DFT results

r2SCAN gives BaMn$_{2}$O$_{3}$ [Immm] a highest magnetic moment on any atom of 3.91 μB, a net magnetization of 0.00 T and a FM stabilisation energy against the most favourable competing order of -130 meV per magnetic atom. Experimentally, BaMn2O3 (Immm) has an ordered moment of 4.7 μB (for Mn, roughly, at 3 K, by neutron diffraction, on a powder).
HSE06+D3 gives Al(CH$_{4}$ON$_{2}$)(CH$_{4}$PO$_{3}$N$_{2}$)(CH$_{5}$PO$_{3}$N$_{2}$)$_{2}$(OH)$_{2}$ [P1] a calculated bandgap of 5.44 eV.
r2SCAN gives the (310) surface of YAl [Pm-3m] a WF of 3.40 eV.
r2SCAN+rVV10 gives SrGaAlTe4 [P4/nbm] a compression modulus of 29 GPa.
r2SCAN predicts that ordered W$_{0.875}$Mo$_{0.125}$Se$_{2}$ [P$\bar{6}$m2] has a r2SCAN electronic dielectric constant of 11.86.
TASK predicts that tetragonal GeO$_{2}$ has a calculated E$_{g}$^dir − E$_{g}$ (TASK) of 0.00 eV.
r2SCAN predicts that Au$_{5}$Cu$_{9}$ (51$\bar{2}$) [C2/m] has a surface formation energy of 1.22 J/m2.
r2SCAN, against HSE06's band edges gives interstitial N in InS [I4/mmm] a depth of the donor charge transition level from the CBM of 0.16 eV, an acceptor transition level relative to the valence band maximum of 0.47 eV and a distance of the deepest charge transition level from the closer band edge of 0.16 eV.
r2SCAN gives Dy$_{2}$Ge$_{4}$Ta$_{3}$ [P2$_{1}$/c] a G-modulus of 95 GPa and an elastic modulus (E) of 234 GPa.
r2SCAN predicts that the (001) surface of La2Ni4CuGe3 [P4mm] (slab: large) has a r²SCAN adsorption energy of H$_{2}$O of -0.68 eV, a r²SCAN adsorption energy of NH$_{3}$ of -0.62 eV and an adsorption energy of H$_{2}$O relative to that of NH$_{3}$ at the r²SCAN level of -0.055 eV.
r2SCAN+U gives Ca$_{24}$Co$_{5}$GaO$_{36}$ [P$\bar{3}$] a compression modulus of 123 GPa.
optB86b-vdW predicts that Ba2PdGa [R3m] has a formation enthalpy of -0.53 eV/atom.
r2SCAN+U predicts that UO3 [Pm-3m] (element: O) has an E$_{f}$(V_O) at the surface of 2.15 eV.
r2SCAN gives Ca$_{2}$Ge$_{2}$O$_{7}$Zn [P$\bar{4}$2$_{1}$m] a compression modulus of 88 GPa.
PBEsol gives Hf2N [P42/mnm] a mass per unit volume of 13.62 g/cc, an E$_{compound}$ − E$_{competing}$ phases of -9 meV per atom and a DOS at E$_{F}$ of 0.42 per eV per atom.
r2SCAN gives LiV2N3 [Cmcm] a compression modulus of 118 GPa.
r2SCAN predicts that the (10-17) surface of LiGdTe2 [R-3m] has a surface formation energy of 0.32 J/m2.
r2SCAN predicts that ordered Mg$_{0.75}$Zn$_{0.25}$Te [I$\bar{4}$2m] has a r2SCAN electronic dielectric constant of 5.55.
r2SCAN predicts that Sm3SbO7 [Cmcm] has a formation enthalpy of -3.17 eV/atom.
r2SCAN predicts that Ca48MnGe7O64 [Fm-3m] has a calculated bandgap of 3.13 eV.
HSE06 predicts that AsBaBeFO$_{4}$ [Cc] has a calculated smallest valence-to-conduction band separation at the same k-point of 6.94 eV.
r2SCAN+U predicts that alluaudite-type Fe$_{2}$MnNaO$_{12}$P$_{3}$ (110) has an E$_{ads}$ (H$_{2}$O, metal/metalloid ion site) of -1.06 eV, an E$_{ads}$ (CO, metal/metalloid ion site) of -0.45 eV and an E$_{ads}$(CO) − E$_{ads}$(H$_{2}$O) on a metal or metalloid ion of 0.60 eV.
r2SCAN predicts that Ca$_{4}$In$_{2}$N [I4$_{1}$/amd] has a G-modulus of 37 GPa and an elastic modulus (E) of 88 GPa.
r2SCAN gives BaNd$_{2}$O$_{5}$Zn [I4/mcm] a G-modulus of 69 GPa and an elastic modulus (E) of 175 GPa.